Calculations on PbCdSn2Sb4 (space group I-4) with rev-vdW-DF2 yield an average DOS within approximately ±0.2 eV of the Fermi level of 0.407 states/eV per atom.
Calculations on Fe2CoGa (space group F-43m) with AM05 yield an average DOS within approximately ±0.2 eV of the Fermi level of 0.780 states/eV per atom, a mean Fermi velocity ⟨vF⟩ of 2.479 10⁵ m/s, a spin polarization near the Fermi level of -40.43 % and a highest spin magnetic moment among all atomic sites of 2.523 μB.
With DFT (r2SCAN), we obtain for V4CN3 (space group Pmm2) an average DOS within approximately ±0.2 eV of the Fermi level of 0.572 states/eV per atom.
With HSEsol, we obtain for TiMoC (space group Cm) an average DOS within approximately ±0.2 eV of the Fermi level of 0.308 states/eV per atom.
With r2SCAN+rVV10, we obtain for NiIn2 (space group Fm-3m) (ε_biax = +2% in the (001) plane) an average DOS within approximately ±0.2 eV of the Fermi level of 0.434 states/eV per atom, a mean Fermi velocity ⟨vF⟩ of 9.876 10⁵ m/s, an E_strained − E_unstrained of 8.076 meV atom⁻¹ and a half-trace of the in-plane stress tensor (compression negative) of 3.231 GPa.
With hybrid DFT (HSE06), we obtain for Sr2AuO4 (space group I4/mmm) an average DOS within approximately ±0.2 eV of the Fermi level of 0.048 states/eV per atom.
Calculations on Ca2LaSe3 (space group Immm) with rVV10 yield an average DOS within approximately ±0.2 eV of the Fermi level of 0.376 states/eV per atom.
With hybrid DFT (HSE06), we obtain for NiAuIn (space group F-43m) an average DOS within approximately ±0.2 eV of the Fermi level of 0.425 states/eV per atom, a mean Fermi velocity ⟨vF⟩ of 9.725 10⁵ m/s, a modulus of rigidity (Hill average) of 15.41 GPa, a Hill Young's modulus EH of 44.12 GPa, an elastic tensor component C11 of 134.3 GPa and an elastic tensor component C12 of 93.20 GPa.
With r2SCAN+D3(BJ)-ATM, we obtain for TaAg2Cu3 (space group P4mm) (16 GPa) an average DOS within approximately ±0.2 eV of the Fermi level of 0.463 states/eV per atom.
With hybrid DFT (HSE06), we obtain for ZrAu4Zn3 (space group P4/mmm) an average DOS within approximately ±0.2 eV of the Fermi level of 0.421 states/eV per atom.
With LAK, we obtain for NbPd4 (space group I4/m) an average DOS within approximately ±0.2 eV of the Fermi level of 0.667 states/eV per atom.
With DFT-PBEsol, we obtain for Lu2N (space group R-3m) (same cell size and shape as Sc2N) an average DOS within approximately ±0.2 eV of the Fermi level of 0.567 states/eV per atom, a mean Fermi velocity ⟨vF⟩ of 4.035 10⁵ m/s, an orientationally averaged unscreened plasma frequency of 4.431 eV, an intraband plasma frequency ωp (E ∥ ab) of 4.951 eV, a bare c-axis plasma frequency ωp,c of 3.144 eV and a direction-averaged resistivity scaling figure of merit (ρ0λ) of 12.21 10⁻¹⁶ Ω m².
Calculations on Pt2Ag2Zn (space group I4/mmm) with DFT (LDA) yield an average DOS within approximately ±0.2 eV of the Fermi level of 0.286 states/eV per atom.
Calculations on In2B2N3As (space group Pmm2) with DFT (LDA) yield an average DOS within approximately ±0.2 eV of the Fermi level of 0.264 states/eV per atom.
Calculations on Ni6HfAl (space group P-6m2) with DFT-PBEsol yield an average DOS within approximately ±0.2 eV of the Fermi level of 0.905 states/eV per atom, a modulus of rigidity (Hill average) of 71.36 GPa, a Hill Young's modulus EH of 191.3 GPa, an elastic tensor component C11 of 298.4 GPa, an elastic tensor component C12 of 157.7 GPa and an elastic tensor component C13 of 134.7 GPa.
With SCAN, we obtain for ZrNiSi (space group P4/nmm) an average DOS within approximately ±0.2 eV of the Fermi level of 0.555 states/eV per atom.
With DFT (LDA), we obtain for In (space group Im-3m) an average DOS within approximately ±0.2 eV of the Fermi level of 0.444 states/eV per atom, a mean Fermi velocity ⟨vF⟩ of 15.58 10⁵ m/s, an orientationally averaged unscreened plasma frequency of 10.93 eV and a direction-averaged resistivity scaling figure of merit (ρ0λ) of 6.585 10⁻¹⁶ Ω m². In the lab, In (I4/mmm) shows a plasma energy of 10.9 eV (unrestricted Drude plus two-Lorentz fit).
Calculations on CaZn2Ga3 (space group P6/mmm) with WC yield an average DOS within approximately ±0.2 eV of the Fermi level of 0.377 states/eV per atom.
Calculations on CoW (space group Pm-3m) with SCAN (remark: not the ground state) yield an average DOS within approximately ±0.2 eV of the Fermi level of 0.697 states/eV per atom, a spin polarization near the Fermi level of 15.11 % and a highest spin magnetic moment among all atomic sites of 1.797 μB.
Calculations on Zr5Ga (space group P4/mmm) with DFT-PBEsol yield an average DOS within approximately ±0.2 eV of the Fermi level of 1.099 states/eV per atom, a modulus of rigidity (Hill average) of 32.08 GPa, a Hill Young's modulus EH of 87.16 GPa, an elastic tensor component C11 of 153.5 GPa, an elastic tensor component C12 of 57.66 GPa and an elastic tensor component C13 of 94.39 GPa.
With SCAN+rVV10, we obtain for Ti3AuN (space group P63/mmc) an average DOS within approximately ±0.2 eV of the Fermi level of 0.763 states/eV per atom.
Calculations on CrAg3S4 (space group P-43m) (same cell size and shape as CrAg3Se4) with DFT-PBEsol yield an average DOS within approximately ±0.2 eV of the Fermi level of 0.528 states/eV per atom, a spin polarization near the Fermi level of 62.82 % and a highest spin magnetic moment among all atomic sites of 1.276 μB.
Calculations on RhAs (space group P63/mmc) with DFT (r2SCAN) yield an average DOS within approximately ±0.2 eV of the Fermi level of 0.568 states/eV per atom and a mean Fermi velocity ⟨vF⟩ of 6.086 10⁵ m/s.
Calculations on Cr2MoVN4 (space group P3m1) (ε_biax = +2.4% in the (0001) plane) with DFT (LDA) yield an average DOS within approximately ±0.2 eV of the Fermi level of 0.559 states/eV per atom, an E_strained − E_unstrained of 21.59 meV atom⁻¹ and a half-trace of the in-plane stress tensor (compression negative) of 16.93 GPa.
With hybrid DFT (HSE06), we obtain for W3Ru (space group Pm-3n) an average DOS within approximately ±0.2 eV of the Fermi level of 0.787 states/eV per atom.
Calculations on ScPdCuGe2 (space group I-4m2) with HISS yield an average DOS within approximately ±0.2 eV of the Fermi level of 0.256 states/eV per atom.
With DFT (LDA), we obtain for CoPdAg2In (space group P3m1) (under biaxial strain of +2.4% in the (0001) plane, other dimensions fixed) an average DOS within approximately ±0.2 eV of the Fermi level of 1.387 states/eV per atom, a spin polarization near the Fermi level of -72.60 % and a highest spin magnetic moment among all atomic sites of 1.762 μB.
Calculations on Hf4AuC2P (space group P-6m2) with r2SCAN+SOC yield an average DOS within approximately ±0.2 eV of the Fermi level of 0.379 states/eV per atom.
With LDA+SOC, we obtain for Zr5Si (space group R32) an average DOS within approximately ±0.2 eV of the Fermi level of 1.017 states/eV per atom.
With DFT-PBEsol, we obtain for Ta5Nb (space group Cmmm) an average DOS within approximately ±0.2 eV of the Fermi level of 1.337 states/eV per atom, a modulus of rigidity (Hill average) of 62.33 GPa, a Hill Young's modulus EH of 169.7 GPa, a Hill-averaged Poisson ratio of 0.361, a polycrystalline longitudinal sound velocity of 4.279 km/s and a polycrystalline shear wave velocity of 1.995 km/s.
With hybrid DFT (HSE06), we obtain for TiNbSi2 (space group Immm) an average DOS within approximately ±0.2 eV of the Fermi level of 0.337 states/eV per atom and a mean Fermi velocity ⟨vF⟩ of 6.917 10⁵ m/s.
Calculations on AlSb (space group P6_3/mmc) with TM (remark: doubtful) yield an average DOS within approximately ±0.2 eV of the Fermi level of 0.326 states/eV per atom.